BEEF-vdW run on hexagonal VTaCB in P-6m2 finished: E_form = -0.17 eV/atom
HSE06 run on trigonal HgZnSe2 in P3m1 finished: density ρ = 6.702 g/cm³, average nearest-neighbor distance = 2.541 Å, length of lattice vector a = 4.187 Å, lattice parameter c = 13.84 Å, mean Se-site bond distance (CN = 4) = 2.577 Å
r²SCAN run on orthorhombic TaW3Mo4 in Pmmm finished: E_form = -0.08 eV/atom
r²SCAN run on rhombohedral CaB2GeO6 in R-3 (remark: without LO-TO splitting) finished: highest phonon wavenumber at q = 0 (without LO–TO splitting) = 1247 cm⁻¹
GGA-PBEsol run on orthorhombic Cs2Na2HfTe4 in C222 finished: mean high-frequency relative permittivity = 4.327, n_avg (long-wavelength limit, mean over directions) = 2.080
PET-OMat-S (machine-learned potential) run on tetragonal Ca2RuRhGe2 in P-4m2 finished: average volume per atom = 20.8 Å³/atom
HSE06 run on monoclinic SnSi5N8 in Pm finished: E_form = -0.84 eV/atom
HSE06 run on tetragonal CuZrGe in I4/mmm, on the lattice of CuTiGe finished: theoretical band-gap energy = 0.00 eV
HSE06 run on orthorhombic WReTeSe3 in Pmn21 finished: density of electronic states g(E) within roughly 0.4 eV on either side of the Fermi level = 0.320 states/eV per atom
r²SCAN run on monoclinic LuScTa2O8 in P2 finished: E_form = -3.52 eV/atom
optB88-vdW run on anti-CdI2-type Ti2O finished: average volume per atom = 12.3 Å³/atom
r2SCAN+D3(BJ)-ATM run on tetragonal VPt3Zn2 in P4/mmm finished: E_form = -0.61 eV/atom
r²SCAN run on zinc-blende BP in F-43m, -3.6% biaxial strain in the (111) plane, other dimensions held finished: theoretical Eg (direct) = 3.126 eV; vs measured: BP (F-43m): smallest direct gap = 4.25 eV (film, photo- and electroreflectance)
rVV10 run on tetragonal Sc3OsRuAu in I4/mmm finished: density of electronic states g(E) within roughly 0.4 eV on either side of the Fermi level = 0.444 states/eV per atom
r²SCAN run on rock-salt TaC (remark: doubtful) finished: electrical resistivity at 300 K = 19.9 μΩ-cm; vs measured: resistivity = 25 μΩ cm (295 K, handbook value)
LDA run on AgAl5 in C2/m, on the lattice of NiAl5 finished: theoretical band-gap energy = 0.00 eV